First-principles data

Q: What does DFT-r2SCAN give for MgFeSi2N4 (P21)?
A: The volume is 10.5 Å³ per atom.

As measured, S3O9 (Pna21) has a volume of 14.34 Å³/atom (diffraction).
Q: What does DFT-r2SCAN give for rhombohedral S3O9 (sulfur trioxide trimer) (R3m)?
A: The volume is 15.6 Å³ per atom.

Task: estimate the DFT (LDA) result for rhombohedral NiAlO2 (R-3m).
Answer: volume 9.2 Å³ per atom

Task: estimate the r2SCAN+rVV10 result for monoclinic Bi3SbS6 (P21/m).
Answer: volume 25.9 Å³ per atom

Measurements on ZnTa2O6 (Pbcn) find a volume of 11.32 Å³/atom (diffraction).
Q: What does DFT-r2SCAN give for rhombohedral ZnTa2O6 (zinc tantalate) (R3)?
A: The volume is 12.1 Å³ per atom.

Experiment gives MgMo2O7 (P21/c) a volume of 15.68 Å³/atom (diffraction).
Task: estimate the DFT-r2SCAN result for cubic MgMo2O7 (magnesium dimolybdate) (Pa-3).
Answer: volume 17.8 Å³ per atom

Q: What does DFT-r2SCAN give for LiCa3SiS3 (I-43m)?
A: The volume is 22.1 Å³ per atom.

Task: estimate the DFT-r2SCAN result for orthorhombic Tm2BeO4 (Pnma).
Answer: volume 12.3 Å³ per atom

Q: What does HSE06+D3 give for triclinic Cs4TaAsS3 (P1)?
A: The volume is 34.8 Å³ per atom.

Task: estimate the DFT-PBEsol result for orthorhombic Ag2ZnF4 (Pbam).
Answer: volume 12.9 Å³ per atom

Q: What does r2SCAN+U give for monoclinic FeAsO3 (P21/c)?
A: The volume is 15.6 Å³ per atom.

Task: estimate the DFT-r2SCAN result for rhombohedral V5Al2C3 (R-3m).
Answer: volume 11.2 Å³ per atom